Simulation summary

compound & symmetry & method & result & experiment \\
\hline
RbNbO3 & P4mm & r2SCAN & volume 16.2 Å³ per atom & RbNbO3 (P-1): volume 17.27 Å³/atom (diffraction) \\
monoclinic ZnBe$_{2}$N$_{2}$ & C2/m & r2SCANh & calculated least direct gap 3.73 eV; density 4.54 g/cm³ & - \\
NaPF6 & Fm-3m & r2SCAN & bulk modulus 27 GPa & - \\
orthorhombic Ti$_{6}$Cu$_{2}$Te & Fmmm & r2SCAN+rVV10 & magnetic moment 0.00 μB per atom & - \\